Calculated properties

When orthorhombic Sn2CSiO8 (No. 65) is calculated with revTPSS, the computed smallest direct gap is 0.447 eV.
When monoclinic ZrPtS4 (No. 10) (+2% strain applied along the [010] axis) is calculated with GW (G₀W₀@PBE), the computed smallest direct gap is 1.424 eV.
We ran LDA (VWN) on rhombohedral GaBiO3 (No. 167) and found that its computed smallest direct gap is 2.430 eV.
When Ta3SbO10 (P4mm) (at 9 GPa) is calculated with HSE06@PBE, the computed smallest direct gap is 3.608 eV.
When cubic PbZrO3 (at a pressure of 8 GPa) is calculated with DFT (PBEsol), the computed smallest direct gap is 2.365 eV.
We ran PBEsol+D3(BJ) on orthorhombic Ga5AlP6 (No. 21) ((001) in-plane biaxial strain of +2.4%) and found that its computed smallest direct gap is 1.203 eV.
When orthorhombic SiO2 (No. 46) (+4.5% [001]/[100] shear strain) is calculated with HSE06@PBE, the computed smallest direct gap is 7.578 eV. In experiments on unstrained SiO2 (P42/mnm), the optical gap is 8.75 eV (single crystal, 290 K, optical absorption threshold).
When monoclinic NbCl4 (No. 12) (at a pressure of 1 GPa) is calculated with HSE06@PBE, the computed smallest direct gap is 1.926 eV.
When monoclinic GaAlO3 (No. 4) is calculated with HSE06@PBE, the computed smallest direct gap is 5.176 eV. In the lab, GaAlO3 (alloy, R-3c) shows a band gap of 6.45 eV (film, XPS energy-loss onset).
When trigonal BAlAsSb (No. 156) is calculated with DFT (PBEsol), the computed smallest direct gap is 0.785 eV.
We ran RPBE on tetragonal HfTeF2 (No. 123) (remark: doubtful: the gap is so narrow that the bands may be crossed or inverted) and found that its computed smallest direct gap is 0.210 eV.
We ran HSE06@PBE on SnSi3O8 (Cmmm) (on the lattice of GeSi3O8) and found that its computed smallest direct gap is 6.173 eV.
When trigonal GaAl2N3 (No. 156) (biaxially strained by +2% in the (11-20) plane, cell otherwise fixed) is calculated with HSE06@PBE, the computed smallest direct gap is 3.906 eV. In experiments on GaAl2N3 (alloy, P63mc), the band gap is 4.87 eV (film, optical transmittance and reflectance).
We ran PW91 on trigonal Zn2SeTe (No. 156) (at a pressure of 8 GPa) and found that its computed smallest direct gap is 0.886 eV. In the lab, ZnSe0.5Te0.5 (alloy, F-43m) at ambient pressure shows a band gap of 2.12 eV.
When γ-InSe ([0001] axis strained by -3%, remaining dimensions unchanged) is calculated with HSE06@PBE (remark: doubtful: a single step from semilocal orbitals may not be sound here), the computed smallest direct gap is 0.655 eV. As measured, unstrained InSe (rhombohedral, R3m) has a smallest direct gap of 1.35 eV.
We ran GW (G₀W₀@PBE) on cubic LaAlO3 (Pm-3m) (+3% uniaxial strain along [111]) and found that its computed smallest direct gap is 4.816 eV. In experiments on unstrained LaAlO3 (R-3c), the band gap is 5.6 eV (single crystal, optical measurement).
When LuAlNb2O8 (Cm) is calculated with hybrid DFT (HSE06), the computed smallest direct gap is 5.024 eV.
When sinoite (Si2N2O) ((010) in-plane biaxial strain of +1.2%) is calculated with HSE06@PBE, the computed smallest direct gap is 6.287 eV.
We ran DFT (r2SCAN) on Pb2ZrSnO6 (Cm) and found that its computed smallest direct gap is 3.059 eV.
When WZ AlAs is calculated with hybrid DFT (HSE06), the computed smallest direct gap is 2.564 eV. In the lab, AlAs (zincblende, F-43m) shows a smallest direct gap of 2.95 eV (300 K).
We ran hybrid DFT (HSE06) on a two-dimensional structure of ZrPb3S8 (constrained to the ZrSn3S8 lattice) and found that its computed smallest direct gap is 1.107 eV.
When γ-Ge3N4 (Fd-3m) (+2% uniaxial strain along [110], other dimensions held) is calculated with DFT-LDA, the computed smallest direct gap is 1.558 eV.
When monoclinic AgO (No. 14) ((001) in-plane biaxial strain of +1.6%) is calculated with HSE06@PBE, the computed smallest direct gap is 0.690 eV.
We ran DFT (r2SCAN) on orthorhombic Hf2SnSiO8 (No. 35) and found that its computed smallest direct gap is 3.348 eV.
When orthorhombic PAsO4 (No. 62) (biaxially strained by -2.4% in the (001) plane, cell otherwise fixed) is calculated with HSE06@PBE, the computed smallest direct gap is 6.261 eV.
When alpha-BiI (initial symmetry C2/m, configuration 2) is calculated with PBE+D3(BJ), the computed smallest direct gap is 0.532 eV. In the lab, it shows a band gap of 0.17 eV (roughly, a direct gap, at 80 K, by angle-resolved photoemission, on a single crystal).
When tetragonal Pb2ZrTiO6 (No. 107) ((001) in-plane biaxial strain of +1%) is calculated with DFT (PBEsol), the computed smallest direct gap is 2.469 eV.
When orthorhombic WMo3Se8 (No. 25) (biaxially strained by -3.6% in the (010) plane, cell otherwise fixed) is calculated with GFN1-xTB (tight binding) (remark: doubtful: it relaxed to a cell whose proportions differ from the given one's by over 8%), the computed smallest direct gap is 1.063 eV.
We ran DFT (r2SCAN) on monoclinic Y6InAlN8 (No. 12) and found that its computed smallest direct gap is 1.258 eV.
We ran DFT (PBE) on trigonal In2GaAlN4 (No. 156) and found that its computed smallest direct gap is 0.507 eV.
When rutile GeO2 (P42/mnm) (-1% biaxial strain in the (001) plane) is calculated with DFT (PBE), the computed smallest direct gap is 1.725 eV. Measurements on unstrained GeO2 (rutile, P42/mnm) find a band gap of 4.68 eV (10 K, optical absorption).
When rhombohedral BaTiO3 is calculated with DFT-LDA, the computed smallest direct gap is 2.367 eV. In experiments on BaTiO3 (P4mm), the smallest direct gap is 3.05 eV (298 K, optical absorption).